DFT results

crystal; space group; case; theory; remark; result; experiment
HfTi4VN6; P3m1; -; N12; -; volume 9.4 Å³/atom; -
SrMg3S4; Cmmm; -; MACE-MPA-0 (machine-learned potential); -; "shear modulus (Hill average) 38.95 GPa; Young's modulus (Hill average) 97.59 GPa; Poisson's ratio (Hill average) 0.253; longitudinal speed of sound in a polycrystal 6.315 km/s; transverse speed of sound in a polycrystal 3.632 km/s; elastic Debye temperature 440.2 K"; -
Re3Ga; Fm-3m; on the lattice of Mn3Ga; LDA; -; lowest optical phonon at the zone centre (negative if imaginary) 212.4 cm⁻¹; -
ordered Mg0.5Zn0.5Se0.25Te0.75; Cm; -; r²SCAN; -; hole mass (harmonic mean over directions) 0.362 m_e; -
Ni2Al3; I4/mmm; -; PET-OMat-S (machine-learned potential); -; formation energy -0.51 eV/atom; Ni2Al3 (P-3m1): formation enthalpy = -67.5 kcal/mol (298 K)
Ag2HgSbTe4; I-42m; -; PET-OMAD-S (machine-learned potential); -; "elastic constant C44 11.45 GPa; Poisson's ratio (Hill average) 0.398; longitudinal speed of sound in a polycrystal 2.842 km/s; transverse speed of sound in a polycrystal 1.172 km/s; elastic Debye temperature 122.3 K"; -
Cs2PuCl6; P-3m1; -; r²SCAN; -; largest spin moment on one atom 3.850 μB; -
Li2TiN2; P-3m1; -; LDA+U; -; volume 8.4 Å³/atom; -
ordered In0.2Ga0.6Al0.2N; R3m; +0.8% biaxial strain in the (0001) plane; PET-OMat-S (machine-learned potential); without LO-TO splitting; highest zone-center phonon frequency 740 cm-1; -
coesite (SiO2); C2/c; -1.2% biaxial strain in the (100) plane; BKS (force field); -; volume 11.4 Å³/atom; unstrained SiO2 (C2/c): volume = 11.39 Å³/atom (diffraction)
EuIrGe2; R-3m; -; optB86b-vdW+U; -; volume 20.5 Å³/atom; -
ordered Ca2Ta0.5Nb0.5N3; C2; -; GGA-PBEsol; doubtful; "mean electronic relative permittivity 9.955; long-wavelength refractive index (mean over directions) 3.155"; -
Mg6SeTe5; R3; -; MACE-MPA-0+D3(BJ) (machine-learned potential); -; "shear modulus (Hill average) 12.50 GPa; Young's modulus (Hill average) 34.07 GPa; elastic constant C11 60.69 GPa; elastic constant C12 37.50 GPa; elastic constant C13 27.86 GPa; elastic constant C33 66.45 GPa"; -
KHg2AlS4; I222; at 1 GPa; AM05; -; calculated smallest direct gap 1.787 eV; -
In3Al2N3As2; R3m; -; r2SCAN-L; -; volume 18.1 Å³/atom; -
CsRb3Pt2H4; Amm2; -; r²SCAN; -; volume 24.1 Å³/atom; -